trigonal cobalt trichloride [P-31m] by MS2 -> calculated band gap 2.15 eV
triclinic C3H3N7O3 [P-1], ε_biax = +1.6% in the (100) plane by HSE06+D3 -> longest distance from H to its first shell of neighbours 1.090 Å, strain normal to the (100) plane -0.794 %
cubic FeCo7 [Fm-3m], ε_biax = -2% in the (001) plane by GGA-PBEsol -> density 9.433 g/cm³, mean distance to the nearest neighbour 2.408 Å, shortest distance from Fe to its first shell of neighbours 2.408 Å, longest distance from Fe to its first shell of neighbours 2.461 Å, strain normal to the (001) plane 2.326 %
rhombohedral Mg4Zn3O7 [R3m] by MACE-MPA-0+D3(BJ) (machine-learned potential) -> elastic Debye temperature 662.0 K
monoclinic C5H8Te3 [C2/c] by r2SCAN+D3(BJ) -> formation energy 0.10 eV/atom
tetragonal NaAlSe2 [I4/mcm] by r²SCAN -> elastic constant C33 117.5 GPa, elastic constant C44 16.46 GPa, Poisson's ratio (Hill average) 0.315
orthorhombic Cu2In4AsPSe4 [C222] by HSE12s -> calculated smallest direct gap 0.826 eV
Ta7Ir [Pm-3] by SevenNet-0 (machine-learned potential) -> longitudinal speed of sound in a polycrystal 4.165 km/s, transverse speed of sound in a polycrystal 1.795 km/s, elastic Debye temperature 230.0 K
tetragonal Hf2ZrSiSe8 [P-42m] by GGA-PBEsol -> shear modulus (Hill average) 20.44 GPa, Young's modulus (Hill average) 57.15 GPa, elastic constant C11 140.2 GPa, elastic constant C12 76.55 GPa, elastic constant C13 66.73 GPa
tetragonal Ag4Mg5Al [P4/mmm] by SCAN+rVV10 (remark: doubtful: it relaxed to a cell whose proportions differ from the given one's by over 8%) -> formation energy -0.21 eV/atom
hexagonal CsNiF3 [P63/mmc], spins ferromagnetic by PBEsol+U -> largest spin moment on one atom 1.734 μB; vs lab value: CsNiF3 (P63/mmc): ordered moment = 2.26 μB (for Ni, neutron diffraction)
rhombohedral KReBr6 [R-3] by OFR2 (remark: doubtful: it includes the strain energy of another functional's geometry) -> formation energy -0.86 eV/atom